Compound, Space group, System, Theory, Computed direct band gap [eV], experiment
La4S5O, Cm, -1.2% biaxial strain in the (001) plane, HSE06@PBE, 3.638, -
Ge1 O6 Si2, "C2, #5", -, HSE06@PBE, 6.867, -
Au1 Cu1 Ga2 Se4, "I-4, #82", -, B3LYP, 1.134, -
In1 Te1, "R3m, #160", -, HSE06@PBE, 0.666, "In1 Te1 (I4/mcm): band gap 0.22 eV (polycrystal, optical absorption)"
La1 Lu1 Mg1 Se4, "I4mm, #107", -, vdW-DF-C09, 1.532, -
YAlO3, R-3, at 4 GPa, HSE06@PBE, 6.818, -
Ge1 Si1, "P3m1, #156", -, PBEsol0, 1.530, -
O2 Sn1, "P6222, #180", on the lattice of TiO2, HSE06 hybrid DFT, 3.864, O2 Sn1 (P42/mnm): band gap 3.5 eV (n-type electrode)